DFT results

Crystal & Space group & System & Theory & Remark & Result & experiment \\
\hline
YGe & P63/mmc & initial structure: wurtzite & optB88-vdW & - & density of states within about 0.2 eV of the Fermi energy 1.238 states/eV per atom; average Fermi velocity 2.731 10⁵ m/s; structural energy difference relative to the Cmcm form 525.1 meV/atom & - \\
BiGa2MnO8 & Cmmm & - & DFT-r2SCAN & - & ΔH_f -1.53 eV/atom & - \\
MnRb3O4 & I-42m & - & PBEsol+U & - & maximum local spin moment 1.858 Bohr magnetons & - \\
Cu3AsS4 & I-42m & at 3 GPa & DFT-r2SCAN & - & median photon energy hν for optical transitions 2.107 eV & - \\
CuBaPTe4 & I-4 & - & DFT-PBEsol & - & mean atomic volume 34.8 A^3/atom & - \\
H2Ca2O3 & P-3m1 & - & rev-vdW-DF2 & doubtful & directionally averaged hole effective mass (harmonic mean) 1.406 m_e & - \\
WAs2 & Cmc21 & -0.5% uniaxial strain along [001] & PET-MAD-S 1.6 (machine-learned potential) & - & mean atomic volume 17.1 A^3/atom & - \\
TiZrTe4 & Cmc21 & at 1.5 GPa & rev-vdW-DF2 & - & density of states within about 0.4 eV of the Fermi energy 0.625 states/eV per atom & - \\
GaIn3Ba2O8 & P3 & - & SG4 & - & directionally averaged hole effective mass (harmonic mean) 0.895 m_e & - \\
CrFrSe2 & R-3m & - & DFT-PBEsol & - & stiffness matrix element C33 91.40 GPa; stiffness matrix element C44 29.55 GPa; maximum local spin moment 3.016 Bohr magnetons; Poisson's ratio from the Hill-averaged bulk and shear moduli 0.252; longitudinal sound velocity v_l (polycrystalline) 3.535 km/s; transverse sound velocity v_t of the polycrystalline aggregate 2.035 km/s & - \\
NbF5 & P4/n & - & r²SCAN+D3(BJ) & doubtful & CBM effective mass 3.01 m_e & - \\
cubic double perovskite TaCrSr2O6 & - & ferromagnetic order & LAK & doubtful: it includes the strain energy of another functional's geometry & ΔH_f -3.22 eV/atom & - \\
PbNiCl6 & R-3 & - & optB88-vdW & - & stiffness matrix element C33 53.84 GPa; stiffness matrix element C44 14.75 GPa; Poisson's ratio from the Hill-averaged bulk and shear moduli 0.348; longitudinal sound velocity v_l (polycrystalline) 3.490 km/s; transverse sound velocity v_t of the polycrystalline aggregate 1.685 km/s; Debye characteristic temperature from elastic data 194.9 K & - \\
RhRuTi4 & P4/mmm & in the Zr4RuRh lattice & DFT-PBEsol & - & density of states within about 0.2 eV of the Fermi energy 1.196 states/eV per atom & - \\
α-PbO2-type GeO2 & Pbcn & -2% (010) biaxial strain & rigid-ion Morse (force field) & - & energy difference ΔE with respect to the unstrained lattice 13.42 meV/atom; mean in-plane normal stress in the tension-positive convention -11.75 GPa & - \\
Ag2Ba3P4 & C2/m & - & DFT-r2SCAN & - & ΔH_f -0.84 eV/atom & - \\
CoPb2 & C2/m & - & DFT-r2SCAN & doubtful; without LO-TO splitting & top zone-centre optical mode 221 1/cm & - \\
Cd4BeS5 & I-4 & - & DFT-r2SCAN & - & CBM effective mass 0.19 m_e & - \\
MoAgCl6 & R-3 & +2% uniaxial strain along [1-100] & PBEsol+DMFT & - & largest paramagnetic-state d-shell local moment at long times 0.945 Bohr magnetons; largest instantaneous d-electron local moment 1.880 Bohr magnetons; quasiparticle mass enhancement 1.654 & - \\
NiPd2Ge4 & R-3m & in the Pd2NiSn4 lattice & HSEsol & - & calculated bandgap energy 0.00 eV & - \\
Ti2V2C3 & R3m & - & DFT-PBEsol & - & ΔH_f -0.66 eV/atom & - \\
Ga & R-3m & - & BEEF-vdW & - & mean atomic volume 23.5 A^3/atom & Ga (Cmcm): volume 18.63 Å³/atom (220 K, diffraction) \\
Al2SeSCl2 & Pm & - & r²SCAN+D4 & - & CBM effective mass 0.40 m_e & - \\
Pb2STe & R3m & +0.5% (0001) biaxial strain & DFT-PBEsol & doubtful & directionally averaged hole effective mass (harmonic mean) 0.115 m_e & - \\